First-principles data

At the PBEsol+DMFT level, Ca2AlCrF10 (P-1) shows a largest lasting moment of a d shell in the paramagnet of 2.934 μB and a largest instantaneous moment of a d shell of 3.015 μB.
In the lab, Bi2Se2Te (R-3m) shows a volume of 29.43 Å³/atom (diffraction). According to SevenNet-0 (machine-learned potential), Bi2Se2Te (I4/mmm) (remark: doubtful: it relaxed to a cell whose proportions differ from the given one's by over 8%) has a volume of 29.7 Å³ per atom.
According to DFT (PBEsol), Co2PdSe4 (P-1) (P-1 ordered phase) has a density of states within about 0.4 eV of the Fermi level of 0.655 states/eV per atom and an energy relative to the C2/m order of 14.56 meV/atom.
At the DFT-LDA level, Pb2CaB6O12 (R-3) shows a hole mass (harmonic mean over directions) of 1.465 m_e.
According to OFR2, MoSn2S4Se2 (C2/m) (+2% isotropic strain within the (001) plane) has a density of states within about 0.2 eV of the Fermi level of 0.346 states/eV per atom, a spin polarisation near the Fermi level of 61.19 % and a largest spin moment on one atom of 1.525 μB.
At the HLE17 level, LaAuCu2 (R3m) shows a density of states within about 0.2 eV of the Fermi level of 1.336 states/eV per atom and a mean Fermi velocity of 1.780 10⁵ m/s.
In experiments on AgAlO2 (Pna21), the optical gap is 2.8 eV (give or take 0.1, at an unstated temperature, by diffuse reflectance, on a powder). At the vdW-DF2 level, silver aluminium oxide (R3m) shows a calculated band gap of 0.00 eV.
At the PET-OMat-S (machine-learned potential) level, Sr2CoPd3Ge4 (P-4m2) shows an elastic constant C44 of 37.40 GPa, a Poisson's ratio (Hill average) of 0.348, a longitudinal speed of sound in a polycrystal of 4.123 km/s, a transverse speed of sound in a polycrystal of 1.991 km/s and an elastic Debye temperature of 246.7 K.